DFT results

DFT-PBE predicts that WHfO5 (No. 6) has a cell volume per atom of 14.0 Å^3/atom.

PET-MAD-S 1.6 (machine-learned potential) gives SnHfS4 (No. 74) a cell volume per atom of 23.5 Å^3/atom.

PET-OMat-S (machine-learned potential) gives NiFeB2 (No. 31) a cell volume per atom of 7.9 Å^3/atom.

DFT-PBE predicts that GaAlIn2O6 (No. 6) has a cell volume per atom of 11.6 Å^3/atom.

DFT-PBEsol predicts that Cs2GeF6 (P-3m1) has a cell volume per atom of 17.9 Å^3/atom. As measured, Cs2GeF6 (Fm-3m) has a volume of 20.18 Å³/atom (diffraction).

rigid-ion Morse (force field) gives SnZr2Ba3O9 (No. 65) a cell volume per atom of 14.5 Å^3/atom.

MACE-MPA-0 (machine-learned potential) gives L12 In3Sc a cell volume per atom of 23.3 Å^3/atom. As measured, it has a volume of 22.18 Å³/atom (diffraction).

PET-MAD-S 1.6+D3(BJ) (machine-learned potential) gives Al6As2PSb3 (No. 8) a cell volume per atom of 25.3 Å^3/atom.

DFT-PBE gives GaNi2Sb (No. 31) a cell volume per atom of 15.8 Å^3/atom.

DFT-r2SCAN gives ScZr3B2C4 (No. 38) a cell volume per atom of 12.0 Å^3/atom.

DFT-r2SCAN gives IrPtAu2 (P-6m2) a cell volume per atom of 16.1 Å^3/atom.

SevenNet-0 (machine-learned potential) gives NbZrC2 (No. 166) a cell volume per atom of 12.2 Å^3/atom.

MEAM (force field) predicts that 4H diamond (C) (No. 194) has a cell volume per atom of 5.6 Å^3/atom. In experiments on C (Fd-3m), the volume is 5.67 Å³/atom (diffraction).

MACE-MPA-0 (machine-learned potential) predicts that TaTiC2 (No. 166) has a cell volume per atom of 10.7 Å^3/atom.

LAK gives Ga2InScO6 (No. 146) (remark: doubtful: the cell isn't fully relaxed) a cell volume per atom of 11.2 Å^3/atom.

DFT-PBE predicts that Zr3HfSr4O12 (No. 83) has a cell volume per atom of 14.1 Å^3/atom.

MACE-MPA-0 (machine-learned potential) gives TiSi (No. 65) a cell volume per atom of 14.4 Å^3/atom.

DFT (LDA) gives Li12Cl9I2Br (C2/m) a cell volume per atom of 17.5 Å^3/atom.

r2SCAN+rVV10 predicts that NbZrHfTe6 (No. 8) has a cell volume per atom of 29.4 Å^3/atom.

DFT-PBE predicts that Na2CuW2O8 (P-1) has a cell volume per atom of 12.8 Å^3/atom.

DFT (LDA) predicts that Pd2AsP3 (No. 1) has a cell volume per atom of 16.7 Å^3/atom.

CHGNet 0.3.0+D3(BJ) (machine-learned potential) gives layered LiCoO2 (R-3m) a cell volume per atom of 8.0 Å^3/atom. As measured, it has a volume of 8.04 Å³/atom (298 K, diffraction).

DFT-r2SCAN gives AlGa2AsSb2 (No. 156) a cell volume per atom of 27.1 Å^3/atom.

DFT-PBE gives wurtzite CdS (No. 186) a cell volume per atom of 26.1 Å^3/atom. As measured, it has a volume of 25.12 Å³/atom (diffraction).

DFT-PBEsol predicts that La2SeO6 (C2/c) has a cell volume per atom of 14.1 Å^3/atom.

PET-OMAD-S (machine-learned potential) gives TaTiSi2 (No. 187) a cell volume per atom of 15.1 Å^3/atom.

MACE-MPA-0 (machine-learned potential) gives RuZrSr2O6 (No. 12) a cell volume per atom of 13.3 Å^3/atom.

Stillinger-Weber (force field) gives Zn2Cd2TeSe3 (No. 160) a cell volume per atom of 26.5 Å^3/atom.

DFT-PBEsol gives TlGaSe2 (I4/mcm) a cell volume per atom of 25.3 Å^3/atom. As measured, it has a volume of 26.01 Å³/atom (diffraction).

MACE-MPA-0 (machine-learned potential) gives Pb3SnCGe3 (No. 38) a cell volume per atom of 27.6 Å^3/atom.

PET-OMAD-S (machine-learned potential) predicts that Ti5NbN6 (C2/m) has a cell volume per atom of 9.5 Å^3/atom.

DFT-PBEsol predicts that CoSbS (Pbca) has a cell volume per atom of 16.2 Å^3/atom. In the lab, it shows a volume of 16.90 Å³/atom (diffraction).